crystal	space group	case	method	remark	result	measured
La2LuNbO7	Ama2	-	LDA	-	calculated band-gap energy 2.86 eV	-
ordered In0.25Ga0.25Al0.5P	Pm	-	PBEsol	-	calculated min. direct gap 1.258 eV	-
ordered InGa0.5Al0.5O3	Cm	+6.75% shear strain between [001] and [010]	PBEsol	doubtful	hole effective mass (harmonic mean over directions) 1.892 mₑ	-
MnAu	R-3m	-	PBEsol	not the ground state	enthalpy of formation 0.25 eV atom⁻¹	-
GaAl2AsSb2	P3m1	-2% biaxial strain in the (11-20) plane	PET-MAD-S 1.6 (machine-learned potential)	-	cell volume per atom 26.3 A^3/atom	-
TaNF	P3m1	-	PBE+rVV10L	-	D(E) averaged from about 0.2 eV below to about 0.2 eV above E_F 0.834 states/eV per atom; mean magnitude of the group velocity on the Fermi surface 2.225 10⁵ m/s	-
ordered Ga0.8Al0.2As	I-4	-	PBE+D3	-	calculated band-gap energy 0.66 eV	Ga0.8Al0.2As (alloy, F-43m): band gap 1.7 eV (film, host layers of quantum well solar cell)
ZnGeN2	R3m	-	PET-MAD-S 1.6+D3(BJ) (machine-learned potential)	-	modulus of rigidity (Hill average) 89.60 GPa; modulus of elasticity (Hill average) 227.7 GPa; c11 311.9 GPa; c12 111.7 GPa; c13 75.18 GPa; c33 341.1 GPa	-
ordered Hf0.5Zr0.5C	P4/mmm	-	MACE-MPA-0 (machine-learned potential)	-	c44 195.7 GPa; ν_H 0.216; aggregate compressional wave velocity V_P 7.563 km s⁻¹; transverse wave speed c_T in a polycrystalline solid 4.552 km s⁻¹; θ_D from elastic constants 639.1 K	-
Si	-	-	PBE0	-	calculated band-gap energy 2.03 eV	band gap 1.12 eV (diamond structure)
Li3Cu5O4	C2	on the lattice of In3Cu5O4	r²SCAN	doubtful: a control may not isolate what it is meant to, or may not be quite as described	electron band mass 1.55 mₑ	-
Ba2SrTi3O9	Cmmm	at 10 GPa	PBEsol	doubtful	hole effective mass (harmonic mean over directions) 1.100 mₑ	-
Au2BiScO4	P-3m1	+1.5% biaxial strain in the (0001) plane	r²SCAN	-	cell volume per atom 16.3 A^3/atom	-
TiHfCN	P4/mmm	+1.6% uniaxial strain along [001]	PBEsol	-	min. optical phonon freq. at Γ (imag. as negative) 220.5 1/cm	-
3C-SiC	-	-0.5% uniaxial strain along [001]	non-SCC DFTB (tight binding)	without LO-TO splitting	highest Γ-point phonon frequency 764 1/cm	unstrained SiC (3C (zinc blende), F-43m): highest zone-centre phonon 797.5 cm⁻¹ (292 K, FTIR reflectance)
ordered KCd0.5Zn0.5Sb	P-6m2	-	PET-MAD-S 1.6 (machine-learned potential)	-	c44 12.94 GPa; ν_H 0.205; aggregate compressional wave velocity V_P 3.426 km s⁻¹; transverse wave speed c_T in a polycrystalline solid 2.088 km s⁻¹; θ_D from elastic constants 214.5 K	-
B2 SnTe	-	-	PBEsol	-	K_0 51 GPa	SnTe (cubic, Fm-3m): bulk modulus 43.5 GPa (300 K)
forsterite (Mg2SiO4)	-	-	r²SCAN	-	cell volume per atom 10.3 A^3/atom	volume 10.31 Å³/atom (77 K, diffraction)
NiAg4	C2/m	-	PBEsol	-	cell volume per atom 15.4 A^3/atom	-
HfCoNiSi2	I-4m2	+1.5% biaxial strain in the (100) plane	PBE	-	magnetic moment per atom 0.15 μB per atom	-
ordered Pd2Si0.25Ge0.75	P-6m2	on the lattice of Ni8SiGe3	LAK	-	D(E) averaged from about 0.4 eV below to about 0.4 eV above E_F 0.302 states/eV per atom	-
AlCu	P4/mmm	-	PBEsol	-	cell volume per atom 13.0 A^3/atom	AlCu (C2/m): volume 14.03 Å³/atom (diffraction)
ordered In0.5AlGa0.5O3	R3	-	LDA	-	cell volume per atom 9.5 A^3/atom	-
TiNi2AuZn2	P4mm	-1.6% biaxial strain in the (100) plane	optB86b-vdW	-	D(E) averaged from about 0.2 eV below to about 0.2 eV above E_F 0.723 states/eV per atom	-